First-principles data

Within PET-OMat-S+D3(BJ) (machine-learned potential), zincblende InSb (F-43m) (under an applied pressure of 4 GPa) (remark: without LO-TO splitting) is found to have a top zone-centre optical mode of 189 cm⁻¹. When InSb (zinc blende, F-43m) at ambient pressure is measured, the highest zone-centre phonon is 180 cm⁻¹ (Raman spectroscopy).

NaBiTi2O6 (P4/mmm) was studied in SevenNet-l3i5 (machine-learned potential) (remark: without LO-TO splitting), where its top zone-centre optical mode equals 769 cm⁻¹.

Within PBE+D3(BJ), rhombohedral perovskite LaAlO3 (remark: without LO-TO splitting) is found to have a top zone-centre optical mode of 763 cm⁻¹.

zincblende Si0.5Ge0.5 was studied in LAK (remark: without LO-TO splitting), where its top zone-centre optical mode equals 412 cm⁻¹. In the lab, Si0.5Ge0.5 (diamond-type random alloy, Fd-3m) shows a highest zone-centre phonon of 490 cm⁻¹ (film, 300 K, Raman scattering).

Cd2Si2S3Te3 (C2/m) was studied in LDA (remark: without LO-TO splitting), where its top zone-centre optical mode equals 417 cm⁻¹.

MgGeN2 (P3m1) was studied in PBE (remark: without LO-TO splitting), where its top zone-centre optical mode equals 796 cm⁻¹.

KMgP (P4/nmm) (biaxially strained by -3% in the (110) plane) was studied in PBEsol (remark: without LO-TO splitting), where its top zone-centre optical mode equals 351 cm⁻¹.

YSc2N3 (P-3m1) was studied in PET-OMAD-S (machine-learned potential) (remark: without LO-TO splitting), where its top zone-centre optical mode equals 633 cm⁻¹.

Within LDA, NbSnS4 (P-6m2) (remark: without LO-TO splitting) is found to have a top zone-centre optical mode of 367 cm⁻¹.

Within SevenNet-0 (machine-learned potential), ZnScGaC2 (P-4m2) (remark: without LO-TO splitting) is found to have a top zone-centre optical mode of 563 cm⁻¹.

Within PET-OMat-S (machine-learned potential), Mg5Co9Sb7 (P-6) (remark: without LO-TO splitting) is found to have a top zone-centre optical mode of 275 cm⁻¹.

In2AlGaO6 (R3) (biaxially strained by -3% in the (0001) plane) was studied in PBE (remark: without LO-TO splitting), where its top zone-centre optical mode equals 671 cm⁻¹.

Within PBEsol, CaC2-type SrC2 (remark: without LO-TO splitting) is found to have a top zone-centre optical mode of 1861 cm⁻¹. Experiment gives it a highest zone-centre phonon of 1852 cm⁻¹ (Raman).

CuPt-ordered GaP0.5As0.5 was studied in PBEsol (remark: without LO-TO splitting), where its top zone-centre optical mode equals 350 cm⁻¹.

Ag2MnSn (Fm-3m) was studied in PET-OMat-S (machine-learned potential) (remark: without LO-TO splitting), where its top zone-centre optical mode equals 137 cm⁻¹.

Within PBE, half-Heusler ZrCoAs (remark: without LO-TO splitting) is found to have a top zone-centre optical mode of 247 cm⁻¹.

Within MACE-MPA-0+D3(BJ) (machine-learned potential), ScGaAl2O6 (R3) (remark: without LO-TO splitting) is found to have a top zone-centre optical mode of 694 cm⁻¹.

Co6AgNi (P-6m2) was studied in EAM (force field) (remark: without LO-TO splitting), where its top zone-centre optical mode equals 294 cm⁻¹.

Within PET-MAD-S 1.6+D3(BJ) (machine-learned potential), HgCd3S2Se2 (Pmm2) (remark: without LO-TO splitting) is found to have a top zone-centre optical mode of 268 cm⁻¹.

CdZnSSe (P3m1) (under an applied pressure of 6 GPa) was studied in Stillinger-Weber (force field) (remark: without LO-TO splitting), where its top zone-centre optical mode equals 458 cm⁻¹.

Within PBEsol, NaLiNb2O6 (R3) (under an applied pressure of 1.5 GPa) (remark: without LO-TO splitting) is found to have a top zone-centre optical mode of 899 cm⁻¹.

Within PET-OMAD-S (machine-learned potential), ordered Ge0.9Si0.1 (I-4m2) (+0.75% shear deformation between [100] and [001]) (remark: without LO-TO splitting) is found to have a top zone-centre optical mode of 380 cm⁻¹.

Within PET-OMAD-S (machine-learned potential), K2AgSb (Cmcm) (remark: without LO-TO splitting) is found to have a top zone-centre optical mode of 192 cm⁻¹.

Within PBEsol, smithsonite (ZnCO3) (biaxially strained by +0.8% in the (0001) plane) (remark: without LO-TO splitting) is found to have a top zone-centre optical mode of 1394 cm⁻¹. In experiments on unstrained ZnCO3 (R-3c), the highest zone-centre phonon is 1408 cm⁻¹ (powder, Raman).